Benchmark for SmSF (P4/nmm)

### Band gap
| source | value | notes |
|---|---|---|
| PBEsol+SOC | 0.00 eV | calculated |
| DFT-PBEsol | 0.00 eV | calculated |
| DFT-r2SCAN | 0.00 eV | calculated |
| vdW-DF2 | 0.00 eV | calculated |
| rMS-RPBEl | 0.00 eV | calculated |
| r2SCAN+SOC | 0.00 eV | calculated |
| mTASK | 0.00 eV | calculated |
| measured | 2.53 eV | optical absorption edge |

### Volume
| source | value | notes |
|---|---|---|
| DFT-PBE | 17.51 Å³/atom | calculated |
| SevenNet-l3i5 (machine-learned potential) | 17.5 Å³/atom | calculated |
| DFT-r2SCAN | 17.22 Å³/atom | calculated |
| MACE-MPA-0 (machine-learned potential) | 17.52 Å³/atom | calculated |
| SevenNet-0 (machine-learned potential) | 17.49 Å³/atom | calculated |
| DFT-PBEsol | 16.9 Å³/atom | calculated |
| r2SCAN+rVV10 | 17.11 Å³/atom | calculated |
| measured | 17.18 Å³/atom | diffraction |

### Lattice constant a
| source | value | notes |
|---|---|---|
| DFT-PBEsol | 3.853 Å | calculated |
| measured | 3.872 Å | diffraction |

### Density
| source | value | notes |
|---|---|---|
| DFT-PBE | 6.37 g/cm³ | calculated |
| DFT-r2SCAN | 6.47 g/cm³ | calculated |
| r2SCAN+rVV10 | 6.52 g/cm³ | calculated |
| DFT-PBEsol | 6.597 g/cm³ | calculated |
| measured | 6.49 g/cm³ | tetragonal PbFCl type, X-ray density |

### Lattice constant c
| source | value | notes |
|---|---|---|
| DFT-PBEsol | 6.832 Å | calculated |
| measured | 6.88 Å | PbFCl type, X-ray powder diffraction |
| measured | 6.875 Å | powder X-ray diffraction |
| measured | 6.83 Å | PbFCl type |
| measured | 6.88 Å | single crystal, 293 K, single-crystal X-ray diffraction |